DFT results

crystal & space group & system & observed & theory & volume [Å³ per atom] \\
\hline
Ag8PbCd15Ga8S32 & P1 & - & - & r²SCANh & 24 \\
Y2Ni4Ga3 & R-3m & - & - & r2SCAN meta-GGA & 16 \\
triclinic LiGeSbTe$_{3}$ & P1 & - & - & r²SCAN+rVV10 & 28 \\
Cu2 Hg1 Sn1 Te4 & I-42m, #121 & - & - & r2SCAN meta-GGA & 30 \\
tetragonal CaIrGe$_{3}$ & I4mm & - & - & r2SCAN meta-GGA & 19 \\
fcc La & Fm-3m & no spin & La (Fm-3m): volume 37.13 Å³/atom (diffraction) & r2SCAN meta-GGA & 37 \\
triclinic DyCuW$_{2}$O$_{8}$ & P$\bar{1}$ & - & - & r2SCAN meta-GGA & 13 \\
Tl2Cu2GeSe4 & Ibam & - & - & r²SCAN+rVV10 & 24 \\
monoclinic SrSiN$_{2}$ & P2$_{1}$/c & - & volume 13.81 Å³/atom (diffraction) & HSE06 hybrid DFT & 14 \\
tetragonal Zr$_{8}$Pd$_{3}$In & P4/mmm & - & - & r2SCAN meta-GGA & 21 \\
monoclinic MgSbF$_{5}$ & P2$_{1}$/c & - & - & r²SCAN+rVV10 & 13 \\
triclinic Be$_{35}$CoSe$_{36}$ & P1 & - & - & r2SCAN meta-GGA & 18 \\
Zr3TiO8 & Fmm2 & - & - & r2SCAN meta-GGA & 11 \\
Hf2Mn3Ir & R-3m & - & - & r2SCAN meta-GGA & 16 \\
rhombohedral InSbTe$_{3}$ & R3m & - & - & vdW-DF-cx & 31 \\
RhSb2 & P21/c & - & volume 21.58 Å³/atom (diffraction) & r²SCAN+rVV10 & 22 \\
cubic perovskite SrNbO$_{3}$ & Pm$\bar{3}$m & - & SrNbO3 (Pnma): volume 13.07 Å³/atom (diffraction) & r²SCAN+rVV10 & 13 \\
Sc2InSe4 & C2/m & - & - & r²SCAN+rVV10 & 25 \\
orthorhombic Pd$_{9}$Si$_{2}$ & Pnma & - & - & DFT (PBEsol) & 14 \\
RbCuThTe3 & Cmcm & - & - & r²SCAN+rVV10 & 34 \\
Nb13Pt3 & Amm2 & - & - & r2SCAN meta-GGA & 17 \\
orthorhombic BaLaAgSe$_{3}$ & Cmcm & - & - & r²SCAN+rVV10 & 29 \\
Ta2Ni3Ge & P63/mmc & - & - & r2SCAN meta-GGA & 13 \\
hexagonal Zn$_{2}$TaN$_{3}$ & P6$_{3}$mc & - & - & r2SCAN meta-GGA & 13 \\